{"formula": "Nb2 Ta1 W6", "sg": "#12", "xc": "PBEsol", "V/N [Å^3/atom]": 16.2}
{"formula": "Dy1 Ru2 Si2", "sg": "#139", "experiment": "volume = 16.04 Å³/atom (diffraction)", "xc": "PET-OMat-S (machine-learned potential)", "V/N [Å^3/atom]": 16.7}